[PBEsol] hexagonal NiCu (P-6m2), (11-20)-oriented surface, 7.4 Å thick film: surface energy σ = 2.42 J/m2
[MEAM (force field)] L10 NiPd, (110)-oriented surface, 3.8 Å thick film: surface energy σ = 1.72 J/m2
[r2SCAN+D3(BJ)] orthorhombic TiNb2MoSi8 (C222), Si-site In (next to 1 Mo, 3 Nb, 9 Si and 1 Ti), 1 out of 16: average DOS within approximately ±0.4 eV of the Fermi level = 0.354 states/eV per atom
[PBEsol] cubic Ge (Ia-3): mean atomic volume = 21.0 Å^3/atom [measured: Ge (Fd-3m): volume = 22.63 Å³/atom (diffraction)]
[PBE] tetragonal NaFeAs (P4/nmm), (100)-oriented surface, 9.8 Å thick film (remark: doubtful): average nearest-neighbour interatomic distance = 2.527 Å, z_max − z_min of the slab's atomic positions = 8.707 Å, min. internuclear distance = 2.277 Å
[SevenNet-l3i5+D3(BJ) (machine-learned potential)] rhombohedral MnBi2Se2Te2 (R-3m) (remark: without LO-TO splitting): highest phonon wavenumber at q = 0 (without LO–TO splitting) = 164 cm-1
[LDA] hcp Li (P63/mmc), (0001)-oriented surface, 10.2 Å thick film: workfunction = 3.46 eV [measured: Li (phase not stated): work function = 2.9 eV (polycrystal, flagged as not well substantiated, field emission)]
[PBE] fluorite-type CoSi2 (Fm-3m): unit-cell parameter a = 5.372 Å, theoretical density = 4.933 g/cm^3, average nearest-neighbour interatomic distance = 2.326 Å, min. internuclear distance = 2.326 Å [measured: a = 5.36 Å (fluorite, 298 K), density = 4.98 g/cm³ (C1)]
[LDA] trigonal ordered GaSe0.5S0.5 (P3m1), 2D slab, 2-layer (remark: doubtful): electron affinity (EA) = 4.79 eV
[r2SCAN+rVV10] trigonal ordered Hg0.5Zn0.5S0.5Se0.5 (P3m1), neutral S on the Se site (next to 4 Zn), 32-atom supercell, referenced to the pure elements: E_f = -0.28 eV
[PBE] CdSnSb2, (11-20) film, about 7 Å thick (on the ordered crystal's own axes): unit-cell parameter a = 8.057 Å, cell parameter along the b axis = 8.146 Å, average nearest-neighbour interatomic distance = 2.828 Å, distance between the outermost atomic planes = 5.422 Å
[PBEsol] monoclinic Y3ScGaInN6 (Cm): average electron effective mass = 0.29 m0
[PBE] trigonal ordered AlP0.5As0.5 (P-3m1), Al-site Ge (site 2 of 5), 1 out of 24: average DOS within approximately ±0.4 eV of the Fermi level = 0.221 states/eV per atom
[PBE] rutile MnF2 (P42/mnm), neutral F vacancy, in the manganese-rich limit, using a cell of 24 atoms: E_f = 1.82 eV
[LAK] rhombohedral CdCl2 (R-3m), 2D slab, 3-layer: calculated Eg (direct) = 4.607 eV [measured: bulk CdCl2 (R-3m): band gap = 6.4 eV (single crystal, near-normal-incidence reflectance)]
[CHGNet 0.3.0 (machine-learned potential)] trigonal Ga3AsSb2 (P3m1): mean atomic volume = 27.7 Å^3/atom